crystal, symmetry, system, method, remark, result, expt.
ZnSe, I-4m2, on the lattice of MnSe, MACE-MPA-0+D3(BJ) (machine-learned potential), doubtful, v_L (polycrystal) 3.835 km s⁻¹; polycrystalline transverse sound velocity 2.270 km s⁻¹; θ_D from elastic constants 255.1 K, "unstrained ZnSe (F-43m): longitudinal speed of sound 4.58 km/s, transverse speed of sound 2.46 km/s, Debye temperature 278.5 K (from elastic constants, ultrasonic elastic constants at low temperature)"
W2Nb, I4/mmm, -, PBE, -, density 15.31 g cm⁻³; average distance from each atom to its closest neighbor 2.768 Å; unit cell dimension a 3.212 Å; cell length c 9.685 Å; average distance from the W site to its 8 nearest neighbors 2.777 Å, -
SrBaOSe, P4/mmm, -, PBE, -, wavenumber of the lowest-lying optical phonon at the Brillouin zone centre (negative if imaginary) -162.7 cm^-1, -
AlGa2ScO6, Cm, P = 2.5 GPa, PBE, -, cell volume per atom 10.6 Å3/atom, -
PtSe, P4_2/mmc, -, r2SCAN+rVV10, -, theoretical energy gap 0.15 eV, -
V2NbMoO8, Cmmm, -, PBEsol, -, ΔE_f -2.41 eV atom⁻¹, -
Mg2GeO2Se2, Cm, under uniaxial strain of -3% in the [010] direction, PBEsol, -, strain energy 4.976 meV/atom; axial stress under uniaxial loading (tensile positive) -2.486 GPa, -
SiSn, P-3m1, -, GFN1-xTB (tight binding), -, incompressibility 56 GPa, -
Ni3Ru5Ge4, Pmm2, -, vdW-DF, doubtful: it includes the strain energy of another functional's geometry, ΔE_f 0.15 eV atom⁻¹, -
ordered Hf0.75Zr0.25SeTe, -, "2D form, under an in-plane biaxial strain of -3%", PBE, doubtful, work function Φ 4.85 eV, -
cubic strontium difluoride, -, (110)-plane biaxial strain: -0.8%, MACE-MPA-0 (machine-learned potential), -, strain energy 0.805 meV/atom; avg. in-plane stress (+ = tension) -0.961 GPa, -
BaCo2As2O8, R-3, -, PBE+U, -, ΔE_f -1.98 eV atom⁻¹, -